Within HSE06, corrected for spin-orbit coupling, K3NaSn3Se8 (P4/nbm) is found to have a calculated band gap Eg of 2.4 eV. In the lab, K3NaSn3Se8 (tetragonal) shows a band gap of 2.2 eV.
Within vdW-DF-cx, CePO4 (P21/c) is found to have a calculated band gap Eg of 0.1 eV.
Na2Ti3O7 (P2_1/m, monoclinic) was studied in PBE0, where its calculated band gap Eg equals 5.7 eV. As measured, it has an optical gap of 3.7 eV (pristine, undoped, UV-vis diffuse reflectance).
rock-salt NiO was studied in rVV10, where its calculated band gap Eg equals 1.0 eV. In the lab, NiO (Fm-3m) shows a band gap of 4.0 eV (NaCl type).
LuFe2O4 (R-3m) was studied in r²SCAN+D3 (remark: D3 may have made this false), where its calculated band gap Eg equals 0.5 eV. When it is measured, the band gap is 0.5 eV (optical spectroscopy).
Within B3LYP, tetrahedrite Cu12Sb4S13 is found to have a calculated band gap Eg of 0.0 eV.
Within DFT-HSE06, BiCu3O2(SeO3)2Cl francisite is found to have a calculated band gap Eg of 3.2 eV.
Bi2Fe4O9 (Pbam, orthorhombic) was studied in PBE+U, where its calculated band gap Eg equals 2.0 eV. Experiment gives it an optical gap of 2.13 eV (mullite-type, powder, direct transition, calcined above 873 K, diffuse reflectance).
Within G₀W₀@r²SCAN, CsTbCdSe3 (Cmcm) (on the r2SCAN+rVV10 structure) (remark: 4f levels left out) is found to have a calculated band gap Eg of 3.7 eV. Experiment gives it a band gap of 2.6 eV (single crystal, (001) face).
Within DFT-HSE06, Bi2I4O13 (P2_12_12_1, orthorhombic) (structure relaxed at the r²SCAN level) is found to have a calculated band gap Eg of 4.5 eV.
Within HSEsol, 9R-BaRuO3 (R-3m, rhombohedral) is found to have a calculated band gap Eg of 1.3 eV.
brannerite-type MgV2O6 (C2/m, monoclinic) was studied in r²SCAN0, where its calculated band gap Eg equals 5.4 eV.
bixbyite-type Tm2S3 (structure relaxed at the r²SCAN level) was studied in G₀W₀@PBE (remark: 4f levels left out), where its calculated band gap Eg equals 3.6 eV. Experimentally, Tm2S3 (cubic) has a band gap of 2.43 eV.
Within LAK, antifluorite Na2Se is found to have a calculated band gap Eg of 3.0 eV.
Na2Ti2As2O (I4/mmm, tetragonal) was studied in r²SCAN0, where its calculated band gap Eg equals 0.0 eV.
Al2SiO4(OH)2 (Pnma, orthorhombic) was studied in DFT-HSE06, where its calculated band gap Eg equals 7.5 eV.
Tl3AsS4 fangite (based on the r²SCAN-rVV10 crystal structure) was studied in CAM-B3LYP, where its calculated band gap Eg equals 4.8 eV. Experimentally, Tl3AsS4 (Pnma) has a band gap of 1.8 eV.
WCl4 (C2/m, monoclinic) was studied in DFT (LDA), where its calculated band gap Eg equals 0.0 eV.
delafossite CuAlO2 (R-3m) was studied in B3LYP, where its calculated band gap Eg equals 3.8 eV.
BiCuOSe (P4/nmm, tetragonal) (structure relaxed at the r²SCAN level) was studied in B3LYP, where its calculated band gap Eg equals 1.5 eV. In experiments on it, the band gap is 0.82 eV (powder, infrared diffuse reflectance).
Hg3Se2Br2 (C2/m, monoclinic) was studied in HSE06, corrected for spin-orbit coupling, where its calculated band gap Eg equals 2.5 eV. In experiments on it, the band gap is 2.22 eV (direct).
Within HSE06+D3, InSb2Se4Br (C2/m, monoclinic) is found to have a calculated band gap Eg of 1.5 eV. Experiment gives it a band gap of 1.35 eV (UV-vis diffuse reflectance).
Rb2In2(Te4O10)(TeO3)2 (P-1, triclinic) (structure relaxed at the r²SCAN level) was studied in HISS, where its calculated band gap Eg equals 4.9 eV.
m-LaVO4 (structure relaxed at the r²SCAN level) was studied in HSE06 with spin-orbit coupling, where its calculated band gap Eg equals 5.2 eV. In experiments on it, the band gap is 3.4 eV (monoclinic monazite, powder, 300 K, diffuse reflectance).
delafossite CuFeO2 (R-3m) was studied in B3LYP, where its calculated band gap Eg equals 2.1 eV. In the lab, it shows a band gap of 1.5 eV (delafossite).
Within HSE06 with spin-orbit coupling, orthorhombic LaScO3 (Pnma) (on the r2SCAN structure) is found to have a calculated band gap Eg of 5.8 eV. When it is measured, the band gap is 6.0 eV (onset of optical conductivity).
FeSb2O4 (P4_2/mbc, tetragonal) was studied in PBE+D3 (remark: D3 may have made this false), where its calculated band gap Eg equals 0.3 eV.
full-Heusler Ru2TiGe was studied in OFR2, where its calculated band gap Eg equals 0.0 eV.
Within HSEsol, KH3Se2O6 (Pbcn, orthorhombic) is found to have a calculated band gap Eg of 6.3 eV. Experiment gives KH3Se2O6 (Pbcn) an optical gap of 4.88 eV (single crystal, 293 K, optical absorption edge).
Within DD-r²SCANH with spin-orbit coupling, CdSc2S4 (Fd-3m, cubic) (structure relaxed at the r²SCAN level) is found to have a calculated band gap Eg of 2.3 eV. In the lab, it shows an optical gap of 2.3 eV (spinel, optical absorption).
CaFeSi2O6 (C2/c) was studied in HSEsol, where its calculated band gap Eg equals 3.3 eV.
defect chalcopyrite ZnGa2Se4 (structure relaxed at the r²SCAN level) was studied in evGW0, where its calculated band gap Eg equals 3.0 eV. Measurements on it find a band gap of 2.2 eV (defect chalcopyrite, 298 K, approximate).